Computed values

HSE12s run on triclinic In4Ga3Te6Se (space group #2), neutral tellurium vacancy defect (next to 2 Ga and 4 In), 28-atom cell finished: density of states within about 0.4 eV of the Fermi energy = 0.301 states/eV per atom
rMS-RPBEl run on monoclinic In4Al3As4Sb3 (space group #8), neutral aluminum antisite on the arsenic site (site 2 of 4), 42-atom cell (remark: doubtful: the moment doesn't fit the electron count, so bands are partly filled on this k-mesh) finished: net spin magnetic moment per cell = 1.022 Bohr magnetons, largest local spin magnetic moment μ_spin = 0.065 Bohr magnetons
HSE run on tetragonal palladium silver telluride (Pd5Ag2Te) (space group #107), neutral silver antisite on the palladium site (12-fold site), 32-atom cell finished: density of states within about 0.4 eV of the Fermi energy = 0.292 states/eV per atom
GGA-PBEsol run on NaCl-type uranium antimonide finished: lattice parameter a = 6.092 Å, mass density = 10.57 g/cc, nearest-neighbor distance averaged over all atoms = 3.046 Å, shortest interatomic distance = 3.046 Å; vs measured: a = 6.176 Å (diffraction), density = 9.98 g/cm³ (NaCl type)